Calculated properties

We ran GGA-PBE on Ba3ScSe4Cl (I4/mcm) and found that its V/N is 32 Å^3/atom. When RbF (Fm-3m) is measured, the volume is 22.43 Å³/atom (diffraction). When CsCl-type RbF is calculated with r²SCAN, the V/N is 19 Å^3/atom. We ran r²SCAN+U on CrWCl6 (P2/m) and found that its V/N is 35 Å^3/atom. We ran r²SCAN on Li3BiF6 (Cc) and found that its V/N is 10 Å^3/atom. When MgGeF6 (R-3) is calculated with r²SCAN+rVV10, the V/N is 11 Å^3/atom. We ran HSE06+D3 on PtI2 (I41/a) and found that its V/N is 30 Å^3/atom. We ran r²SCAN on L21 Cu2HfAl and found that its V/N is 15 Å^3/atom. When LiSiB (F-43m) is calculated with HSE, the V/N is 10 Å^3/atom. When MgSc2SiO6 (P2_1/c) is calculated with r²SCAN, the V/N is 9 Å^3/atom. We ran HSEsol on Li3LuO3 (P21/m) and found that its V/N is 10 Å^3/atom. We ran r²SCAN on Sr2La2O5 (Cmcm) and found that its V/N is 17 Å^3/atom. When HgTa2O6 (P2_1/c) is calculated with GGA-PBE, the V/N is 13 Å^3/atom. We ran r²SCAN+U on AlCrO3 (R-3) and found that its V/N is 9 Å^3/atom. When BaThAs2 (P63/mmc) is calculated with r²SCAN+rVV10, the V/N is 31 Å^3/atom. We ran r²SCAN on Zn3H2Cl4 (P42/m) and found that its V/N is 24 Å^3/atom. We ran r²SCAN+U on Sr2AgFeO6 (I4/m) and found that its V/N is 12 Å^3/atom. We ran r²SCAN on NaSb(BO3)2 (R-3) and found that its V/N is 11 Å^3/atom. We ran r²SCAN+rVV10 on CuBe8C4 (R3m) and found that its V/N is 8 Å^3/atom. We ran r²SCAN on Co2BeSi (Fm-3m) and found that its V/N is 9 Å^3/atom. In the lab, NdNiO3 (Pnma) shows a volume of 11.04 Å³/atom (diffraction). When perovskite NdNiO3 (Pnma) is calculated with GGA-PBE, the V/N is 11 Å^3/atom. When CuHgGaI6 (C2) is calculated with r²SCAN+rVV10, the V/N is 42 Å^3/atom. We ran r²SCAN on KFe2Co2As4 (P2/m) and found that its V/N is 23 Å^3/atom. When SrHfN2 (P4/nmm) is calculated with GGA-PBE, the V/N is 17 Å^3/atom. We ran r²SCAN+rVV10 on Bi2Ge5S8 (Cm) and found that its V/N is 23 Å^3/atom. We ran r²SCAN on Na2MgCl4 (Pbam) and found that its V/N is 22 Å^3/atom. When BaZnAsH (P4/nmm) is calculated with GGA-PBE, the V/N is 22 Å^3/atom. We ran r²SCAN on NiRuO3(OH) (Cc) and found that its V/N is 9 Å^3/atom. When NiMn2GeO6 (R3) is calculated with r²SCAN+rVV10, the V/N is 10 Å^3/atom. When NiRuP (F-43m) is calculated with r²SCAN, the V/N is 13 Å^3/atom. We ran r²SCANh on K2GeTeO6 (R3) and found that its V/N is 14 Å^3/atom. We ran r²SCAN+rVV10 on Ca2BN2(N3) (C2/m) and found that its V/N is 15 Å^3/atom. Measurements on AgInS2 (I-42d) find a volume of 24.16 Å³/atom (diffraction). When chalcopyrite AgInS2 (I-42d) is calculated with r²SCAN+rVV10, the V/N is 24 Å^3/atom.